Simulation summary

compound  space group  case  functional  remark  calculated bandgap energy [eV]  experimental value
orthorhombic ZnGeN$_2$  -  -  HSE06@PBE  -  3.00  band gap = 3.4 eV (beta-NaFeO2-type orthorhombic, powder, UV-vis diffuse reflectance)
ordered Ga$_{0.25}$Al$_{0.75}$N  Cm, no. 8  -  PBEsol  -  3.46  Ga0.25Al0.75N (alloy, wurtzite, P63mc): band gap = 5.25 eV (film, 300 K, deep-UV photoluminescence)
CdCaGeP$_2$(11-20)  P6$_3$mc, no. 186  d$_{slab}$ = 5.9 Å  PBE  doubtful: the gap is so narrow that the bands may be crossed or inverted  0.05  -
CdZn$_3$Cl$_6$Br$_2$  P3m1, no. 156  -  HSE06@PBE  -  4.30  -